First-principles data

With HSE06, we obtain for YSc2InN (P4/mmm) (uniaxial [110] strain of -0.75%) a calculated band gap of 0.0 eV.

With PBEsol, we obtain for Ga4AlN5 (I-4) a hole mass (harmonic mean over directions) of 0.428 m_e, a shear modulus (Hill average) of 107.9 GPa, a Young's modulus (Hill average) of 272.4 GPa, an elastic constant C11 of 307.6 GPa and an elastic constant C12 of 115.6 GPa.

With PBEsol, we obtain for LiVF6 (Fm-3m) a volume of 14 Å³/atom.

With PBEsol, we obtain for chalcopyrite MgSnSb2 an elastic constant C13 of 32.61 GPa, an elastic constant C33 of 52.98 GPa, an elastic constant C44 of 21.77 GPa, a Poisson's ratio (Hill average) of 0.323, a longitudinal speed of sound in a polycrystal of 3.599 km/s and a transverse speed of sound in a polycrystal of 1.839 km/s.

Calculations on Al4AsS3 (I4/mmm) with CHGNet 0.3.0 (machine-learned potential) (remark: without LO-TO splitting) yield a top optical phonon of 275 cm-1.

With PBEsol, we obtain for Li3TaO4 (C2/m) (+2% biaxial strain in the (001) plane, other dimensions held) a static permittivity of 64.

With sX-LDA, we obtain for SnGeS4 (I-4) (+1.5% equibiaxial strain in (100)) a calculated band gap of 2.8 eV.

With r²SCAN, we obtain for MgZrSb (P4/nmm) a density of 5.644 g/cm³, a mean distance to the nearest neighbour of 2.935 Å, a lattice constant a of 4.339 Å, a lattice constant c of 7.417 Å and a mean distance from the Zr site to its 12 nearest neighbours of 3.116 Å.

With PET-OMat-S (machine-learned potential), we obtain for CePdSb (P63/mmc) an energy of formation of -1.0 eV/atom.

Calculations on RbNa2SbO4 (I-42m) (+1% biaxial strain in the (001) plane) with MACE-MPA-0+D3(BJ) (machine-learned potential) yield an energy relative to the unstrained cell of 0.873 meV/atom and a mean in-plane stress, positive in tension of 0.817 GPa.

Calculations on CdZn3Se3Te (Pmm2) (uniaxial [010] strain of +1.2%) with r²SCAN-L yield a volume of 26 Å³/atom.

With TM, we obtain for Sn2GeSi (P-6m2) a volume of 27 Å³/atom.

With r²SCAN, we obtain for TiRu5Al4 (P4/mmm) a calculated band gap of 0.0 eV.

With PBEsol, we obtain for Ta2SiB (P63/mmc) a phonon-limited resistivity at 300 K of 15 μΩ cm.

With r²SCAN, we obtain for TiSn2O6 (P-31m) a volume of 11 Å³/atom.

Calculations on YAgGa2Al (I-4m2) with PBEsol yield an elastic constant C33 of 185.8 GPa, an elastic constant C44 of 62.73 GPa, a Poisson's ratio (Hill average) of 0.251, a longitudinal speed of sound in a polycrystal of 5.059 km/s, a transverse speed of sound in a polycrystal of 2.917 km/s and an elastic Debye temperature of 364.6 K.

With PBEsol, we obtain for TaVGa (Imma) a bulk modulus of 195 GPa.

Calculations on Cs2KTlCl6 (Fm-3m) with PET-MAD-S 1.6 (machine-learned potential) yield a volume of 34 Å³/atom.

Calculations on Y2MgAl (P4/mmm) (lattice fixed to that of Y2ZnAl) with HSE12s yield a density of states within about 0.2 eV of the Fermi level of 0.483 states/eV per atom and a mean Fermi velocity of 3.946 10⁵ m/s.

Calculations on Na3MnH6 (R-3) with r²SCAN+rVV10 yield a volume of 10 Å³/atom.

With PBEsol, we obtain for PtCuAl (Imm2) a volume of 13 Å³/atom.

Calculations on Sn3PbF4Br4 (Cm) with HSE06 yield a calculated band gap of 3.0 eV.

With PBEsol, we obtain for hexagonal Ga2S3 (P61) (+2% biaxial strain in the (11-20) plane, other dimensions held) a lowest optical phonon at the zone centre (negative if imaginary) of 41.30 cm⁻¹, a mean electronic relative permittivity of 6.130 and a long-wavelength refractive index (mean over directions) of 2.476. Experiment gives unstrained Ga2S3 (γ, F-43m) an electronic permittivity of 5.8 (298 K, infrared reflectivity).

With PET-OMAD-S (machine-learned potential), we obtain for Cs2HgGeSe4 (I-42m) ([110] axis strained by -3.6%, remaining dimensions unchanged) an energy relative to the unstrained cell of 3.696 meV/atom and a uniaxial stress, positive in tension of -1.077 GPa.

Calculations on Sc2NbZn (P4/mmm) (-1.2% biaxial strain in the (100) plane) with HSE06 yield a calculated band gap of 0.0 eV.

With HISS, we obtain for Ta5Mo (Cmmm) a volume of 18 Å³/atom.

Calculations on Ti2Mo (I4/mmm) with r²SCAN yield a density of states within about 0.2 eV of the Fermi level of 1.530 states/eV per atom and a mean Fermi velocity of 2.743 10⁵ m/s.

Calculations on W2SeSTe2 (Pm) with LDA (remark: doubtful: it includes the strain energy of another functional's geometry) yield an energy of formation of -0.4 eV/atom.

Calculations on TiAuZnSn (Pmmm) with SG4 yield a calculated band gap of 0.0 eV.

Calculations on Ca2PdIn (P4/mmm) with rev-vdW-DF2 (remark: without LO-TO splitting) yield a top optical phonon of 208 cm-1.

Calculations on AuInTe2 (P1) (+0.8% biaxial strain in the (001) plane) with PBEsol yield a volume of 30 Å³/atom.

Calculations on B8 MgTe with LDA yield a volume of 26 Å³/atom. In the lab, MgTe (P63mc) shows a volume of 32.42 Å³/atom (diffraction).